Simulation summary

r2SCAN predicts that SrBa3Ge2S8 (Pm, no. 6) has a density ρ of 3.890 g/cc, a mean nearest-neighbour (NN) spacing of 2.473 angstrom, an a-axis length of 6.812 angstrom, a length of lattice vector b of 6.822 angstrom, a c lattice constant of 8.738 angstrom and an interaxial angle β in the conventional cell of 108.7 °. r2SCAN predicts that stannite HgCu2GeTe4 (I-42m, no. 121) has a bulk modulus B of 51 GPa. HSE06 predicts that Heusler FeCo2Ge (Fm-3m) has a net magnetic moment μ of 1.50 Bohr magnetons per atom. As measured, it has a saturation moment per atom of 1.425 μB (full-Heusler). HSE06 gives Co2MoTi3 (P4/mmm, no. 123) a volume per atom of 13.8 Å³ per atom. MS2 predicts that Ru2Ir (I4/mmm, no. 139) has a DOS within ~0.2 eV of EF of 0.918 states/eV per atom and an average vF of 6.019 10⁵ m/s. r2SCAN+SOC gives Sr4PbTe3Se2 (Cm) (remark: doubtful: it includes the strain energy of another functional's geometry) a Sr4PbSe5–Sr4PbTe5 mixing energy (I4/m endmembers as reference) of 18.69 meV/atom. MACE-MPA-0 (machine-learned potential) predicts that Nb4B2SnS (P-6m2, no. 187) has an elastic stiffness c44 of 106.7 GPa, a ν (Hill average) of 0.241, a polycrystalline longitudinal sound velocity of 5.969 km/s, a polycrystalline shear wave velocity of 3.487 km/s and a Debye temperature (elastic) of 466.1 K. PBEsol gives cubic magnesium hexafluorozirconate a bulk modulus B of 77 GPa. SG4 predicts that Sr2ThLi2S5 (C2/m) has a Debye temperature (elastic) of 303.8 K. Stillinger-Weber (force field) gives Zn5S4Se (Imm2) a wavenumber of the lowest-lying optical phonon at the Brillouin zone centre (negative if imaginary) of 68.51 cm^-1. r2SCAN+D3(BJ)-ATM predicts that AlInZn3S6 (R3m, no. 160) has a volume per atom of 20.1 Å³ per atom. optB88-vdW predicts that B2Ga2Al3Sb7 (R3m, no. 160) has a calculated bandgap of 0.00 eV.